Simulation summary

Calculations on orthorhombic Ru2V (Pnma, no. 62) with r²SCAN yield a computed band gap of 0.0 eV.

Calculations on ZnBeS2 (Pmc21) with derived from a search for surface states (r2SCAN) (remark: may differ on a face or cut of like energy) yield a share of the crystal's semilocal gap that the face keeps of 97 %.

Calculations on orthorhombic TiHf5Ba6O18 (Amm2, no. 38) with r²SCAN yield a volume of 14 Å³/atom.

Calculations on Ru4Zn2Si3 (I4/mmm) with r²SCAN yield a formation energy of -0.5 eV/atom.

With derived from HSE06, and from the study of doping limits (r2SCAN+rVV10, against HSE06's band edges), we obtain for orthorhombic Al2MgTe4 (Pna21, no. 33) a span between the two doping limits of 1.19 eV.

With r²SCAN, we obtain for cubic Ru4Ag4O13 (F-43m, no. 216) a shear modulus of 71 GPa and a Young's modulus of 183 GPa.

With r²SCAN, we obtain for the (011) face of triclinic In14PdGe6S28 (P-1, no. 2) a surface energy of 0.2 J/m2.

With r²SCAN, we obtain for monoclinic TaSrF7 (P21/m, no. 11) a density of 5.66 g/cm³ and a cohesive energy of 5.60 eV/atom.

Calculations on the (10-2) face of monoclinic Bi3SbS6 (P21/m, no. 11) with r2SCAN+rVV10 yield an ionization potential of 5.5 eV.

With r²SCAN, we obtain for orthorhombic OsHgO4 (Cmmm, no. 65) a magnetic moment of 0.0 μB/atom.

With r²SCAN, we obtain for orthorhombic Tl2O (Immm, no. 71) a formation energy of -0.5 eV/atom. When Tl2O (R-3m) is measured, the formation enthalpy is -178.7 kJ/mol (298 K).

Calculations on triclinic Bi2GeTeO8 (P-1, no. 2) with HSE06 yield a computed least direct gap of 4.22 eV and a computed band gap with spin-orbit coupling of 3.91 eV.

With HSE06, we obtain for orthorhombic NbRbTeO6 (Imma, no. 74) a computed least direct gap of 4.46 eV and a computed band gap with spin-orbit coupling of 4.13 eV.

Calculations on monoclinic HgAg2I4 (P2/m, no. 10) with HSE06+D3 yield a volume of 34 Å³/atom. Experiment gives HgAg2I4 (I-4) a volume of 36.01 Å³/atom (diffraction).

Calculations on the (11-2) face of monoclinic Ir3Ti2Sc (C2/m, no. 12) with PBEsol yield a surface energy of 1.8 J/m2.

With r²SCAN, we obtain for trigonal Ti7Hf2N9 (P-31m, no. 162) (non-spin-polarized) a volume of 10 Å³/atom.